DFT results

| Compound | Space group | Case | Theory | Remark | Result | lab value |
|---|---|---|---|---|---|---|
| CdBeSSe | Pmc21 | - | DFT-r2SCAN | - | a-axis lattice constant 3.843 Å; b 6.864 Å; length of lattice vector c 6.316 Å; density 4.634 g/cc; mean nearest-neighbour distance 2.256 Å; average distance between Be and its 4 nearest neighbours 2.205 Å | - |
| CdHe2TiF6 | Fm-3m | - | SevenNet-l3i5 (machine-learned potential) | - | V/N 14.1 Å^3/atom | - |
| intermetallic NbPt3 | Pm-3m | constrained to the NbRh3 lattice | optPBE-vdW | without LO-TO splitting | highest optical phonon frequency at Γ 206 cm^-1 | - |
| ordered W0.25Mo0.75N | P-3m1 | - | HSE12s | - | mean density of states in a window of roughly ±0.2 eV centred on E_F 0.266 states/eV per atom | - |
| B3N2P | I-4m2 | ε_[110] = -2.4%, uniaxial | r2SCANh | - | computed minimum direct band gap 2.491 eV | - |
| YFeSi (yttrium iron silicide) | P4/nmm | - | DFT-r2SCAN | - | density 5.446 g/cc; mean nearest-neighbour distance 2.495 Å; a-axis lattice constant 4.039 Å; length of lattice vector c 6.462 Å; mean bond length between the Fe site and its 4 nearest neighbours 2.316 Å | c = 6.8 Å (powder) |
| MgCd2As2 (magnesium cadmium arsenide) | P-3m1 | - | MACE-MPA-0 (machine-learned potential) | - | modulus of rigidity (Hill average) 10.37 GPa; VRH-averaged elastic modulus E 28.97 GPa; C11 73.29 GPa; C12 47.38 GPa; C13 26.88 GPa; C33 75.04 GPa | - |
| ordered Rb0.5K1.5S | P-4m2 | - | DFT-PBEsol | - | V/N 33.9 Å^3/atom | - |
| W2MoS6 (tungsten molybdenum sulfide) | Cm | - | rVV10 | - | V/N 18.5 Å^3/atom | - |
| Bi4Sc6SeS | C2/m | - | DFT-r2SCAN | - | density 6.904 g/cc; mean nearest-neighbour distance 2.804 Å; a-axis lattice constant 7.119 Å; b 12.36 Å; length of lattice vector c 7.110 Å; conventional unit cell angle β 110.6 deg | - |
| roquesite (copper indium disulfide) | - | ε_biax = +3% in the (001) plane, all other strains zero | DFT-PBEsol | - | computed bandgap 0.00 eV | unstrained CuInS2 (chalcopyrite, I-42d): band gap = 1.55 eV (single crystal, optical absorption) |
| rhodium aluminide (RhAl) | Cmme | - | DFT-r2SCAN | - | V/N 13.8 Å^3/atom | - |
| Ba2IrZnN | P4/mmm | +2% uniaxial strain along [110], other dimensions held | r2SCAN+SOC | - | mean density of states in a window of roughly ±0.2 eV centred on E_F 0.455 states/eV per atom; strain energy 2.159 meV/atom; longitudinal stress in uniaxial tension (+) or compression (−) 1.349 GPa | - |
| Al3In4NP6 | R3m | - | HISS | - | computed bandgap 0.81 eV | - |
| Ga2InAs2Sb | Cm | - | DFT-HSE06 | - | V/N 26.8 Å^3/atom | - |
| intermetallic Ti2AuAg3 | P4mm | - | mBEEF | doubtful: it includes the strain energy of another functional's geometry | formation energy from the elements -0.17 eV per atom | - |